DFT results

Q: What does PBEsol on HSE06 bands + spin-orbit coupling give for wurtzite zinc telluride (+1.5% uniaxial strain along [0001])?
A: The orientation-averaged electron mobility at 300 K is 1137 cm²/Vs, the electron mobility along the stress direction at 300 K is 1309 cm²/Vs, the average electron mobility perpendicular to the stress at 300 K is 1050 cm²/Vs, the hole mobility μ_h at 300 K (averaged over directions) is 183.1 cm²/Vs, the hole mobility parallel to the applied stress at 300 K is 88.98 cm²/Vs and the mean transverse hole mobility μ_h (⊥ loading axis, T = 300 K) is 230.1 cm²/Vs.
In the lab, ZnTe (phase not stated) shows an electron mobility of 340 cm²/(V s) (single crystal, n-type, strongly illuminated). In the lab, unstrained ZnTe (F-43m) shows a hole mobility of 100 cm²/(V s) (298 K).

Q: What does PBEsol on HSE06 bands + spin-orbit coupling give for Be4 Cs1 P3 in P4/mmm?
A: The orientation-averaged electron mobility at 300 K is 157.1 cm²/Vs, the electron mobility in the ab plane at 300 K is 185.8 cm²/Vs, the μ_e,∥c (300 K) is 99.51 cm²/Vs, the hole mobility μ_h at 300 K (averaged over directions) is 64.53 cm²/Vs, the hole mobility within the (001) plane at 300 K is 87.80 cm²/Vs and the hole mobility parallel to c at T = 300 K is 17.98 cm²/Vs.

Q: What does PBEsol on HSE06 bands + spin-orbit coupling give for Al2 N1 P1 in Pmn2_1?
A: The orientation-averaged electron mobility at 300 K is 458.4 cm²/Vs, the mean μ_e in the strained plane at 300 K is 484.9 cm²/Vs, the μ_e at 300 K (⊥ strained plane) is 405.5 cm²/Vs, the hole mobility μ_h at 300 K (averaged over directions) is 104.4 cm²/Vs, the mean μ_p within the strained plane at T = 300 K is 120.9 cm²/Vs and the hole drift mobility perpendicular to the plane of strain (T = 300 K) is 71.20 cm²/Vs.

Task: estimate the PBEsol on HSE06 bands + spin-orbit coupling result for H4 Pd1 Sr2 in I4/mmm.
Answer: orientation-averaged electron mobility at 300 K 47.47 cm²/Vs, electron mobility in the ab plane at 300 K 70.66 cm²/Vs, hole mobility μ_h at 300 K (averaged over directions) 21.75 cm²/Vs, hole mobility within the (001) plane at 300 K 32.61 cm²/Vs and hole mobility parallel to c at T = 300 K 0.040 cm²/Vs

Q: What does PBEsol on HSE06 bands + spin-orbit coupling give for α-mercury sulfide (-1.5% biaxial strain in the (10-10) plane)?
A: The orientation-averaged electron mobility at 300 K is 48.50 cm²/Vs, the mean μ_e in the strained plane at 300 K is 52.50 cm²/Vs and the μ_e at 300 K (⊥ strained plane) is 40.50 cm²/Vs.
When unstrained HgS (trigonal, P3121) is measured, the electron mobility is 45 cm²/(V s) (300 K, Hall mobility).

Task: estimate the PBEsol on HSE06 bands + spin-orbit coupling result for h-boron nitride in P6_3/mmc (at 4 GPa).
Answer: orientation-averaged electron mobility at 300 K 30.90 cm²/Vs, electron mobility in the ab plane at 300 K 44.03 cm²/Vs, μ_e,∥c (300 K) 4.634 cm²/Vs, hole mobility μ_h at 300 K (averaged over directions) 112.9 cm²/Vs, hole mobility within the (001) plane at 300 K 147.4 cm²/Vs and hole mobility parallel to c at T = 300 K 43.72 cm²/Vs
In the lab, BN (hexagonal (h-BN), P63/mmc) at ambient pressure shows a hole mobility of 20 cm²/(V s). In the lab, BN (hexagonal, P63/mmc) at ambient pressure shows an electron mobility of 50 cm²/(V s).

Task: estimate the PBEsol on HSE06 bands + spin-orbit coupling result for S2 Te1 Zn3 in P3m1 (-0.5% biaxial strain in the (0001) plane).
Answer: orientation-averaged electron mobility at 300 K 462.0 cm²/Vs, mean μ_e in the strained plane at 300 K 447.4 cm²/Vs, μ_e at 300 K (⊥ strained plane) 491.1 cm²/Vs, hole mobility μ_h at 300 K (averaged over directions) 110.1 cm²/Vs, mean μ_p within the strained plane at T = 300 K 164.2 cm²/Vs and hole drift mobility perpendicular to the plane of strain (T = 300 K) 1.876 cm²/Vs

Q: What does PBEsol on HSE06 bands + spin-orbit coupling give for magnesium gallium selenide in I-42m?
A: The orientation-averaged electron mobility at 300 K is 490.1 cm²/Vs, the electron mobility in the ab plane at 300 K is 503.1 cm²/Vs, the μ_e,∥c (300 K) is 464.1 cm²/Vs, the hole mobility μ_h at 300 K (averaged over directions) is 40.41 cm²/Vs, the hole mobility within the (001) plane at 300 K is 47.24 cm²/Vs and the hole mobility parallel to c at T = 300 K is 26.75 cm²/Vs.

Task: estimate the PBEsol on HSE06 bands + spin-orbit coupling result for B1 Ga1 P2 in R3m (+1.5% biaxial strain in the (10-10) plane).
Answer: orientation-averaged electron mobility at 300 K 616.9 cm²/Vs, mean μ_e in the strained plane at 300 K 693.1 cm²/Vs, μ_e at 300 K (⊥ strained plane) 464.3 cm²/Vs, hole mobility μ_h at 300 K (averaged over directions) 639.7 cm²/Vs and mean μ_p within the strained plane at T = 300 K 360.7 cm²/Vs

Q: What does PBEsol on HSE06 bands + spin-orbit coupling give for Mg1 O2 Zn1 in R-3m (+0.8% uniaxial strain along [0001])?
A: The orientation-averaged electron mobility at 300 K is 217.2 cm²/Vs, the electron mobility along the stress direction at 300 K is 220.8 cm²/Vs and the average electron mobility perpendicular to the stress at 300 K is 215.5 cm²/Vs.

Task: estimate the PBEsol on HSE06 bands + spin-orbit coupling result for lithium nitride in Pm-3m (-1% uniaxial strain along [001]).
Answer: orientation-averaged electron mobility at 300 K 503.0 cm²/Vs, electron mobility along the stress direction at 300 K 493.2 cm²/Vs, average electron mobility perpendicular to the stress at 300 K 507.9 cm²/Vs, hole mobility μ_h at 300 K (averaged over directions) 30.83 cm²/Vs, hole mobility parallel to the applied stress at 300 K 30.08 cm²/Vs and mean transverse hole mobility μ_h (⊥ loading axis, T = 300 K) 31.21 cm²/Vs

Q: What does PBEsol on HSE06 bands + spin-orbit coupling give for lithium thioindate in P-4m2?
A: The orientation-averaged electron mobility at 300 K is 200.4 cm²/Vs, the electron mobility in the ab plane at 300 K is 195.2 cm²/Vs, the μ_e,∥c (300 K) is 210.8 cm²/Vs, the hole mobility μ_h at 300 K (averaged over directions) is 16.84 cm²/Vs, the hole mobility within the (001) plane at 300 K is 16.81 cm²/Vs and the hole mobility parallel to c at T = 300 K is 16.91 cm²/Vs.

Task: estimate the PBEsol on HSE06 bands + spin-orbit coupling result for half-Heusler HfPdSn.
Answer: orientation-averaged electron mobility at 300 K 225.4 cm²/Vs, mean μ_e in the strained plane at 300 K 225.4 cm²/Vs, μ_e at 300 K (⊥ strained plane) 225.4 cm²/Vs, hole mobility μ_h at 300 K (averaged over directions) 113.8 cm²/Vs, mean μ_p within the strained plane at T = 300 K 113.8 cm²/Vs and hole drift mobility perpendicular to the plane of strain (T = 300 K) 113.8 cm²/Vs

Task: estimate the PBEsol on HSE06 bands + spin-orbit coupling result for Se1 Te2 in R3m (-3% biaxial strain in the (0001) plane).
Answer: orientation-averaged electron mobility at 300 K 490.4 cm²/Vs, mean μ_e in the strained plane at 300 K 566.2 cm²/Vs, μ_e at 300 K (⊥ strained plane) 338.8 cm²/Vs, hole mobility μ_h at 300 K (averaged over directions) 45.69 cm²/Vs, mean μ_p within the strained plane at T = 300 K 47.94 cm²/Vs and hole drift mobility perpendicular to the plane of strain (T = 300 K) 41.20 cm²/Vs

Q: What does PBEsol on HSE06 bands + spin-orbit coupling give for zincblende magnesium selenide?
A: The orientation-averaged electron mobility at 300 K is 311.6 cm²/Vs, the mean μ_e in the strained plane at 300 K is 311.6 cm²/Vs and the μ_e at 300 K (⊥ strained plane) is 311.6 cm²/Vs.

Q: What does PBEsol on HSE06 bands + spin-orbit coupling give for ZnGaNO in Pmc21?
A: The orientation-averaged electron mobility at 300 K is 568.2 cm²/Vs.

Q: What does PBEsol on HSE06 bands + spin-orbit coupling give for Al1 In1 N4 Sc2 in R-3m (-1% uniaxial strain along [0001])?
A: The orientation-averaged electron mobility at 300 K is 236.1 cm²/Vs, the electron mobility along the stress direction at 300 K is 224.9 cm²/Vs, the average electron mobility perpendicular to the stress at 300 K is 241.7 cm²/Vs, the hole mobility μ_h at 300 K (averaged over directions) is 134.1 cm²/Vs, the hole mobility parallel to the applied stress at 300 K is 259.3 cm²/Vs and the mean transverse hole mobility μ_h (⊥ loading axis, T = 300 K) is 71.54 cm²/Vs.

Task: estimate the PBEsol on HSE06 bands + spin-orbit coupling result for Au1 Te2 Y1 in R-3m.
Answer: orientation-averaged electron mobility at 300 K 30.23 cm²/Vs, electron mobility in the ab plane at 300 K 24.57 cm²/Vs, μ_e,∥c (300 K) 41.54 cm²/Vs, hole mobility μ_h at 300 K (averaged over directions) 196.3 cm²/Vs, hole mobility within the (001) plane at 300 K 184.4 cm²/Vs and hole mobility parallel to c at T = 300 K 220.2 cm²/Vs

Q: What does PBEsol on HSE06 bands + spin-orbit coupling give for chalcopyrite cadmium silicon arsenide?
A: The orientation-averaged electron mobility at 300 K is 4159 cm²/Vs, the electron mobility in the ab plane at 300 K is 3922 cm²/Vs, the μ_e,∥c (300 K) is 4634 cm²/Vs, the hole mobility μ_h at 300 K (averaged over directions) is 578.4 cm²/Vs, the hole mobility within the (001) plane at 300 K is 422.9 cm²/Vs and the hole mobility parallel to c at T = 300 K is 889.3 cm²/Vs.
In the lab, it shows a hole mobility of 500 cm²/(V s) (chalcopyrite) and a hole mobility of 500 cm²/(V s) (295 K).

Q: What does PBEsol on HSE06 bands + spin-orbit coupling give for Al1 B1 Ga2 N4 in P-42m?
A: The orientation-averaged electron mobility at 300 K is 877.8 cm²/Vs, the electron mobility in the ab plane at 300 K is 849.7 cm²/Vs, the μ_e,∥c (300 K) is 933.9 cm²/Vs, the hole mobility μ_h at 300 K (averaged over directions) is 85.57 cm²/Vs, the hole mobility within the (001) plane at 300 K is 88.19 cm²/Vs and the hole mobility parallel to c at T = 300 K is 80.32 cm²/Vs.

Task: estimate the PBEsol on HSE06 bands + spin-orbit coupling result for Ca2 Sn1 Te3 in P-3m1.
Answer: orientation-averaged electron mobility at 300 K 96.41 cm²/Vs, electron mobility in the ab plane at 300 K 124.2 cm²/Vs, μ_e,∥c (300 K) 40.80 cm²/Vs, hole mobility μ_h at 300 K (averaged over directions) 84.19 cm²/Vs, hole mobility within the (001) plane at 300 K 75.23 cm²/Vs and hole mobility parallel to c at T = 300 K 102.1 cm²/Vs

Task: estimate the PBEsol on HSE06 bands + spin-orbit coupling result for Al1 H2 N1 in P3m1.
Answer: orientation-averaged electron mobility at 300 K 34.21 cm²/Vs, electron mobility in the ab plane at 300 K 46.60 cm²/Vs, μ_e,∥c (300 K) 9.425 cm²/Vs, hole mobility μ_h at 300 K (averaged over directions) 25.28 cm²/Vs, hole mobility within the (001) plane at 300 K 25.75 cm²/Vs and hole mobility parallel to c at T = 300 K 24.35 cm²/Vs

Task: estimate the PBEsol on HSE06 bands + spin-orbit coupling result for NaCl-type gallium nitride.
Answer: orientation-averaged electron mobility at 300 K 891.1 cm²/Vs and hole mobility μ_h at 300 K (averaged over directions) 82.24 cm²/Vs
Measurements on GaN (P63mc) find an electron mobility of 900 cm²/(V s) (bulk). Measurements on GaN (hexagonal, P63mc) find a hole mobility of 10 cm²/(V s) (300 K).

Q: What does PBEsol on HSE06 bands + spin-orbit coupling give for TaRuAs in F-43m?
A: The orientation-averaged electron mobility at 300 K is 501.4 cm²/Vs and the hole mobility μ_h at 300 K (averaged over directions) is 153.0 cm²/Vs.

Task: estimate the PBEsol on HSE06 bands + spin-orbit coupling result for Cd2SSe in P-4m2 (+1.5% biaxial strain in the (110) plane).
Answer: orientation-averaged electron mobility at 300 K 536.7 cm²/Vs, mean μ_e in the strained plane at 300 K 536.2 cm²/Vs, μ_e at 300 K (⊥ strained plane) 537.6 cm²/Vs, hole mobility μ_h at 300 K (averaged over directions) 50.00 cm²/Vs, mean μ_p within the strained plane at T = 300 K 40.67 cm²/Vs and hole drift mobility perpendicular to the plane of strain (T = 300 K) 68.67 cm²/Vs

Task: estimate the PBEsol on HSE06 bands + spin-orbit coupling result for H4 Pt1 Sr1 in Immm.
Answer: orientation-averaged electron mobility at 300 K 81.89 cm²/Vs

Task: estimate the PBEsol on HSE06 bands + spin-orbit coupling result for scandium oxysulfide in P-3m1 (-1.5% biaxial strain in the (0001) plane).
Answer: orientation-averaged electron mobility at 300 K 66.08 cm²/Vs, mean μ_e in the strained plane at 300 K 73.51 cm²/Vs, μ_e at 300 K (⊥ strained plane) 51.20 cm²/Vs, hole mobility μ_h at 300 K (averaged over directions) 29.20 cm²/Vs, mean μ_p within the strained plane at T = 300 K 42.77 cm²/Vs and hole drift mobility perpendicular to the plane of strain (T = 300 K) 2.054 cm²/Vs

Task: estimate the PBEsol on HSE06 bands + spin-orbit coupling result for aluminum phosphide in P4_2/mnm.
Answer: orientation-averaged electron mobility at 300 K 412.6 cm²/Vs, electron mobility in the ab plane at 300 K 416.7 cm²/Vs, μ_e,∥c (300 K) 404.3 cm²/Vs, hole mobility μ_h at 300 K (averaged over directions) 127.2 cm²/Vs, hole mobility within the (001) plane at 300 K 158.2 cm²/Vs and hole mobility parallel to c at T = 300 K 65.02 cm²/Vs
In the lab, AlP (phase not stated) shows an electron mobility of 80 cm²/(V s) (300 K, maximum (intrinsic or purest) value). In the lab, AlP (zincblende, F-43m) shows an electron mobility of 80 cm²/(V s) (300 K, intrinsic).

Task: estimate the PBEsol on HSE06 bands + spin-orbit coupling result for silver aluminium sulfide in R-3m (+1% biaxial strain in the (0001) plane).
Answer: orientation-averaged electron mobility at 300 K 228.6 cm²/Vs, mean μ_e in the strained plane at 300 K 227.4 cm²/Vs, μ_e at 300 K (⊥ strained plane) 230.9 cm²/Vs, hole mobility μ_h at 300 K (averaged over directions) 36.30 cm²/Vs, mean μ_p within the strained plane at T = 300 K 41.58 cm²/Vs and hole drift mobility perpendicular to the plane of strain (T = 300 K) 25.73 cm²/Vs

Task: estimate the PBEsol on HSE06 bands + spin-orbit coupling result for B1 zinc oxide (+1.8% shear strain between [110] and [001]).
Answer: orientation-averaged electron mobility at 300 K 414.2 cm²/Vs
Measurements on unstrained ZnO (zincite, P63mc) find an electron mobility of 200 cm²/(V s) (lattice mobility).

Task: estimate the PBEsol on HSE06 bands + spin-orbit coupling result for Hf1 S1 Se1 in P3m1 (-3% biaxial strain in the (0001) plane) (remark: doubtful: differences from other cells or methods may come from unequal k-meshes, smearings or other settings).
Answer: orientation-averaged electron mobility at 300 K 49.51 cm²/Vs, mean μ_e in the strained plane at 300 K 60.40 cm²/Vs, μ_e at 300 K (⊥ strained plane) 27.73 cm²/Vs, hole mobility μ_h at 300 K (averaged over directions) 101.8 cm²/Vs, mean μ_p within the strained plane at T = 300 K 138.3 cm²/Vs and hole drift mobility perpendicular to the plane of strain (T = 300 K) 28.70 cm²/Vs

Q: What does PBEsol on HSE06 bands + spin-orbit coupling give for S1 Te1 Zn2 in P-4m2 (+1.6% uniaxial strain along [001]) (remark: doubtful)?
A: The orientation-averaged electron mobility at 300 K is 501.3 cm²/Vs, the electron mobility along the stress direction at 300 K is 546.2 cm²/Vs, the average electron mobility perpendicular to the stress at 300 K is 478.8 cm²/Vs, the hole mobility μ_h at 300 K (averaged over directions) is 164.3 cm²/Vs, the hole mobility parallel to the applied stress at 300 K is 94.16 cm²/Vs and the mean transverse hole mobility μ_h (⊥ loading axis, T = 300 K) is 199.4 cm²/Vs.